DFT results

PBEsol run on VSnS4, sheet, +1% uniaxial strain in its plane, at right angles to a shortest lattice vector finished: in-plane strain perpendicular to the loading direction = -0.299 %
PBE+D3(BJ) run on CdI2-type hafnium(IV) selenide finished: single-crystal elastic constant C33 = 46.56 GPa, single-crystal elastic constant C44 = 14.47 GPa
PBE run on AlB2-type ScB2 (P6/mmm) finished: V/N = 10.0 A^3/atom; vs measured: volume = 10.08 Å³/atom (diffraction)
PBE0 run on In5GaN6 (P31m) finished: calculated min. direct gap = 1.654 eV
PBE run on GaAl2N2P (P21), +3% uniaxial strain along [100], other dimensions held finished: hole effective mass mh* harmonically averaged over directions = 0.464 m_0, strain energy = 9.572 meV per atom, σ (uniaxial, tension positive) = 7.461 GPa
PET-OMAD-S (machine-learned potential) run on CdZnSi2O6 (R3), +3% uniaxial strain along [1-100], other dimensions held finished: strain energy = 9.399 meV per atom, σ (uniaxial, tension positive) = 9.947 GPa
r²SCAN run on BaCaVO4 (I4mm) finished: net spin moment = 0.14 μ_B/atom
PET-MAD-S 1.6 (machine-learned potential) run on ZnLiAl (P4mm), on the lattice of ZnGaAl (remark: doubtful: it relaxed to a cell whose proportions differ from the given one's by over 8%) finished: frequency of the lowest Γ-point optical mode (negative values denote imaginary frequencies) = 161.6 cm^-1
vdW-DF-cx run on WSeTe (P-6m2), +3% biaxial strain in the (0001) plane, other dimensions held (remark: doubtful: the gap is so narrow that the bands may be inverted) finished: hole effective mass mh* harmonically averaged over directions = 0.773 m_0
PET-OMAD-S (machine-learned potential) run on yttrium sesquioxide (Y2O3) (R-3c), -0.75% biaxial strain in the (0001) plane finished: strain energy = 1.898 meV per atom, mean in-plane stress σ∥ (positive = tensile) = -2.633 GPa
PBEsol run on InGaAlN3 (Cmc21), at 2.5 GPa finished: unit-cell parameter a = 3.241 angstrom, lattice parameter b = 16.99 angstrom, length of lattice vector c = 5.283 angstrom, crystal density = 5.787 g cm⁻³, average nearest-neighbor distance ⟨dNN⟩ = 1.927 angstrom, shortest center-to-vertex distance in the Al coordination polyhedron = 1.869 angstrom
r²SCAN run on Pb2Sn2Se3S (I4/mmm), at 2 GPa finished: V/N = 26.8 A^3/atom
PBE run on CoAuIn4 (R-3m), +2.4% biaxial strain in the (10-10) plane finished: strain along the (10-10) plane normal = -2.204 %
PET-OMAD-S (machine-learned potential) run on Ag3In3SnSb (Pm), +1.2% biaxial strain in the (010) plane finished: strain energy = 0.868 meV per atom, mean in-plane stress σ∥ (positive = tensile) = 0.493 GPa
PBEsol run on iron monoantimonide (FeSb) (Cmcm), +0.5% biaxial strain in the (001) plane finished: longest Fe bond length in the first coordination shell = 2.606 angstrom, strain along the (001) plane normal = -0.355 %
HSE06 run on WTeO, sheet finished: calculated energy band gap = 0.91 eV
PET-OMat-S (machine-learned potential) run on AlTaW2Mo4 (R-3m) (remark: without LO-TO splitting) finished: ω_max(Γ) = 308 cm^-1
PBEsol run on SrMn2As2 (P-3m1) (remark: not the ground state) finished: N(E) within ~0.2 eV of EF = 0.737 states/eV per atom, spin polarisation in the vicinity of the Fermi level = 0.96 %, largest single-site spin moment (m_max) = 2.289 μ_B; vs measured: SrMn2As2 (trigonal CaAl2Si2-type, P-3m1): ordered moment = 3.6 μB (for Mn, neutron diffraction)
SevenNet-l3i5 (machine-learned potential) run on Ti2TaVC4 (C2/m), -1.5% biaxial strain in the (001) plane finished: V/N = 10.0 A^3/atom
rev-vdW-DF2 run on W3O5Se4 (Amm2), at 1 GPa finished: calculated energy band gap = 0.00 eV
PBE+D3(BJ) run on InGaSSe (P-6m2) finished: electron effective mass m* = 0.12 m_0
rSCAN run on Nb4P2O (P-6m2) finished: N(E) within ~0.2 eV of EF = 0.441 states/eV per atom
PBEsol run on ScCoSi (Pnma), -0.75% uniaxial strain along [100] finished: unit-cell parameter a = 6.341 angstrom, lattice parameter b = 3.957 angstrom, length of lattice vector c = 6.758 angstrom, crystal density = 5.170 g cm⁻³, average nearest-neighbor distance ⟨dNN⟩ = 2.425 angstrom, shortest center-to-vertex distance in the Sc coordination polyhedron = 2.681 angstrom; vs measured: ScCoSi (Pnma): a = 6.401 Å (powder, Guinier X-ray diffraction, on the paper's own axes)
PBEsol run on SrCaCu2O4 (P4/mmm), +0.5% biaxial strain in the (001) plane finished: V/N = 12.3 A^3/atom